[DFT-LDA] cubic perovskite PbSnO3 [Pm-3m]: computed band-gap energy = 1.22 eV [experimental value: PbSnO3 (Fd-3m): band gap = 2.8 eV (powder, UV-vis diffuse reflectance)]
[r2SCAN meta-GGA] Ba3WS6 [Fm-3m]: heat of formation = -1.48 eV per atom
[BLYP] Zr2Au2In [P4/mbm], lattice parameters set to Zr2Ni2In values: density of electronic states g(E) within roughly 0.2 eV on either side of the Fermi level = 0.558 states/eV per atom
[DFT (PBEsol)] CaZn2P2 [P-3m1], ε_biax = +1% in the (0001) plane: orientationally averaged effective hole mass (harmonic average) = 0.250 m_e, strain energy = 1.858 meV/atom, ⟨σ∥⟩ (tension positive) = 1.739 GPa
[DFT (PBEsol)] InAuPdSn [P3m1] (remark: without LO-TO splitting): highest optical phonon frequency at Γ = 198 cm^-1
[r2SCAN+rVV10] B2 CoFe [Pm-3m]: magnetic moment = 2.40 μ_B/atom [experimental value: saturation moment per atom = 2.5 μB (ordered CsCl type, 298 K, atomically ordered, approximate value)]
[MACE-MPA-0 (machine-learned potential)] BaSrZrTiO6 [F-43m], ε_biax = +2% in the (001) plane, all other strains zero: strain energy = 12.28 meV/atom, ⟨σ∥⟩ (tension positive) = 6.739 GPa
[r2SCAN meta-GGA] InGaAsSb [P3m1]: V/N = 28.7 A^3/atom
[MACE-MPA-0 (machine-learned potential)] Li4CoCuIn2 [R3m]: elastic tensor component C44 = 24.97 GPa
[PET-OMat-S (machine-learned potential)] ZrTi3Si3Ge [Pm]: minimum optical phonon frequency ω_min at the Γ point (imaginary modes negative) = 136.3 cm^-1
[DFT (PBE)] Ga3As2Sb [Imm2], ε_biax = -2% in the (100) plane (remark: doubtful: the gap is so narrow that the bands may be crossed or inverted): computed Eg^dir = 0.080 eV
[DFT (PBE)] Rb3BiSbCl9 [P3m1]: electron effective mass m* = 1.00 m_e
[r2SCAN meta-GGA] Cd7SeSTe5 [Cm]: ρ = 5.571 g cm⁻³, mean distance to the closest neighbouring atom = 2.720 Å, lattice parameter along the a axis = 19.63 Å, cell parameter along the b axis = 4.533 Å, c-axis length = 11.07 Å, cell angle beta (conventional cell) = 111.7 deg
[DFT (PBE)] CoPd5Tl2B2 [P4/mbm]: V/N = 15.1 A^3/atom
[DFT (PBEsol)] TiVO4 [I-4m2]: lattice parameter along the a axis = 3.743 Å, c-axis length = 9.363 Å, ρ = 4.121 g cm⁻³, mean distance to the closest neighbouring atom = 1.909 Å, minimum first-shell coordination distance d_min of V = 1.902 Å, maximum distance from V to its first-shell neighbors = 1.926 Å
[DFT (PBEsol)] La2AuZn [P4/mmm], ε_biax = +1.6% in the (001) plane: density of electronic states g(E) within roughly 0.2 eV on either side of the Fermi level = 0.967 states/eV per atom
[PET-OMat-S (machine-learned potential)] antiperovskite Mn3GaC: V/N = 11.0 A^3/atom [experimental value: volume = 11.83 Å³/atom (diffraction)]
[r2SCAN meta-GGA] V2B3 [Cmcm], applied [001]–[010] shear of +4.5%: density of electronic states g(E) within roughly 0.2 eV on either side of the Fermi level = 0.376 states/eV per atom, strain energy = 13.61 meV/atom, σ_shear = 11.73 GPa
[DFT-LDA] hexagonal La2O2S, applied [11-20]–[1-100] shear of +2.25%: computed band-gap energy = 2.79 eV
[r2SCAN+rVV10] ScCa2TaO6 [Pmm2] (remark: doubtful): orientationally averaged effective hole mass (harmonic average) = 1.519 m_e
[revPBE] MnSiN2 [Pna21]: magnetic moment = 0.00 μ_B/atom
[PET-OMAD-S+D3(BJ) (machine-learned potential)] MoCr2Si6 [C222], ε_biax = -0.8% in the (001) plane: V/N = 11.7 A^3/atom
[DFT (PBE)] LuSi2NbO8 [I-4m2] (remark: doubtful): electron effective mass m* = 2.16 m_e
[PBE+D3] AlPS2Te2 [C2], ε_biax = -1.5% in the (001) plane: strain energy = 0.719 meV/atom, ⟨σ∥⟩ (tension positive) = -0.214 GPa